DFT results

FeCoPd [Imm2, orthorhombic] | PET-OMat-S (machine-learned potential) | shear modulus (Hill average) 106.9 GPa | Young's modulus (Hill average) 238.7 GPa | Poisson's ratio (Hill average) 0.116 | longitudinal speed of sound in a polycrystal 4.905 km/s | transverse speed of sound in a polycrystal 3.234 km/s | elastic Debye temperature 460.7 K
ordered Si0.125Ge0.875 [P-43m, cubic] | PET-MAD-S 1.6 (machine-learned potential) | shear modulus (Hill average) 39.53 GPa | Young's modulus (Hill average) 98.63 GPa | elastic constant C11 103.8 GPa | elastic constant C12 45.81 GPa | elastic constant C44 48.64 GPa | Poisson's ratio (Hill average) 0.248
Ag2CuAl [C2/c, monoclinic] | EAM (force field) | shear modulus (Hill average) 38.86 GPa | Young's modulus (Hill average) 105.4 GPa | highest zone-centre vibration of the computed cell 282.4 cm⁻¹ | Poisson's ratio (Hill average) 0.356 | longitudinal speed of sound in a polycrystal 4.649 km/s | transverse speed of sound in a polycrystal 2.197 km/s
NbP [I4_1md, tetragonal] | MACE-MPA-0+D3(BJ) (machine-learned potential) | shear modulus (Hill average) 122.2 GPa | Young's modulus (Hill average) 316.6 GPa | elastic constant C11 443.2 GPa | elastic constant C12 199.5 GPa | elastic constant C13 178.4 GPa | elastic constant C33 350.9 GPa; vs experimental value: C11 350 GPa (tetragonal non-centrosymmetric, single crystal, 77 K, ultrasound pulse-echo), C33 280 GPa (tetragonal, 1.8 K, ultrasound pulse-echo with density)
cubic diamond (C) | LDA | shear modulus (Hill average) 550.7 GPa | Young's modulus (Hill average) 1183 GPa | elastic constant C11 1109 GPa | elastic constant C12 140.7 GPa | elastic constant C44 600.1 GPa; vs experimental value: shear modulus 536 GPa (diamond, treated as isotropic solid), Young's modulus 1200 GPa (diamond, natural diamond), C11 1076 GPa (diamond, 300 K), C12 125 GPa (diamond, 300 K), C44 577.4 GPa (diamond, single crystal, Brillouin scattering)
ordered Ge0.25Si0.75O2 [C2, monoclinic] | rigid-ion Morse (force field) | shear modulus (Hill average) 31.94 GPa | Young's modulus (Hill average) 43.57 GPa | Poisson's ratio (Hill average) -0.318 | longitudinal speed of sound in a polycrystal 4.349 km/s | transverse speed of sound in a polycrystal 3.426 km/s | elastic Debye temperature 445.3 K
CaPbRu2O6 [P4/mmm] | MACE-MPA-0 (machine-learned potential) | shear modulus (Hill average) 45.01 GPa | Young's modulus (Hill average) 124.1 GPa | elastic constant C11 218.9 GPa | elastic constant C12 147.1 GPa | elastic constant C13 144.0 GPa | elastic constant C33 225.4 GPa
Pb2ZrTiO6 [R3m] | r2SCAN (remark: doubtful: the cell is unstable against strain in DFT) | shear modulus (Hill average) 32.90 GPa | Young's modulus (Hill average) 91.05 GPa | elastic constant C11 240.2 GPa | elastic constant C12 110.7 GPa | elastic constant C13 71.05 GPa | elastic constant C33 201.2 GPa; vs experimental value: PbZr0.5Ti0.5O3 (alloy): shear modulus 30 GPa (ceramic, sample possibly porous)
Ga3P2As [Imm2, orthorhombic], keeping the In3P2As lattice | r2SCAN | shear modulus (Hill average) 35.45 GPa | Young's modulus (Hill average) 67.99 GPa | Poisson's ratio (Hill average) -0.041 | longitudinal speed of sound in a polycrystal 4.354 km/s | transverse speed of sound in a polycrystal 3.139 km/s | elastic Debye temperature 338.4 K
Co5Pt3Ni2 [P2/m, monoclinic] | MACE-MPA-0 (machine-learned potential) | shear modulus (Hill average) 109.3 GPa | Young's modulus (Hill average) 282.7 GPa | Poisson's ratio (Hill average) 0.293 | longitudinal speed of sound in a polycrystal 5.333 km/s | transverse speed of sound in a polycrystal 2.885 km/s | elastic Debye temperature 411.8 K
Ag3Cu3Sn2 [Pm] | MACE-MPA-0 (machine-learned potential) | shear modulus (Hill average) 21.09 GPa | Young's modulus (Hill average) 58.22 GPa
HfWSe4 [Pc, monoclinic] | PET-MAD-S 1.6 (machine-learned potential) | shear modulus (Hill average) 36.24 GPa | Young's modulus (Hill average) 96.47 GPa | Poisson's ratio (Hill average) 0.331 | longitudinal speed of sound in a polycrystal 4.105 km/s | transverse speed of sound in a polycrystal 2.064 km/s | elastic Debye temperature 245.7 K
CaCu2GeSe4 [I-4, tetragonal] | MACE-MPA-0 (machine-learned potential) | shear modulus (Hill average) 10.10 GPa | Young's modulus (Hill average) 28.31 GPa | elastic constant C11 61.77 GPa | elastic constant C12 41.52 GPa | elastic constant C13 43.45 GPa | elastic constant C33 54.90 GPa
InScSe3 [P6_3/mmc, hexagonal] | SevenNet-0 (machine-learned potential) | shear modulus (Hill average) 7.73 GPa | Young's modulus (Hill average) 22.14 GPa | elastic constant C11 67.68 GPa | elastic constant C12 65.99 GPa | elastic constant C13 33.16 GPa | elastic constant C33 94.76 GPa
HgZn5Se2Te4 [P3m1] | PET-OMat-S (machine-learned potential) | shear modulus (Hill average) 20.05 GPa | Young's modulus (Hill average) 52.15 GPa | elastic constant C11 71.42 GPa | elastic constant C12 33.45 GPa | elastic constant C13 23.87 GPa | elastic constant C33 87.41 GPa
WMoTe4 [P-6m2] | rev-vdW-DF2 | shear modulus (Hill average) 31.98 GPa | Young's modulus (Hill average) 75.81 GPa | elastic constant C11 129.6 GPa | elastic constant C12 28.66 GPa | elastic constant C13 11.82 GPa